DFT results

Compound	Symmetry	System	Functional	Volume [Å³/atom]	experiment
PdSeTe	P3m1	-	r²SCAN+rVV10	22.0	-
AgCuAl3	#156	biaxially strained by -2.4% in the (0001) plane	GGA-PBEsol	15.6	-
NiPt	#221	-	EAM (force field)	12.3	-
AgV3F10	#43	-	PBE+U	14.8	-
PtPdGeSi	P21/m	-	AM05	15.5	-
CaAl2Si2-type BaMg2As2	-	-	MACE-MPA-0 (machine-learned potential)	27.4	-
SnGeSi6	P-42m	-	DFT-LDA	21.5	-
SrAuBi	#194	-	PET-OMAD-S (machine-learned potential)	28.9	volume 28.80 Å³/atom (diffraction)
SnSi4Ge5	#119	biaxially strained by -3.6% in the (001) plane	PET-OMat-S (machine-learned potential)	22.3	-
TiIr2PtSi4	#6	[010] axis strained uniaxially by -2%	PET-OMat-S (machine-learned potential)	15.3	-
Ta2O5	Pmm2	-1.5% uniaxial strain along [100]	MACE-MPA-0 (machine-learned potential)	12.6	unstrained Ta2O5 (Pmmm): volume 12.73 Å³/atom (diffraction)
Mn2Cu3	#139	[100] axis strained uniaxially by -0.5%	MACE-MPA-0 (machine-learned potential)	13.1	-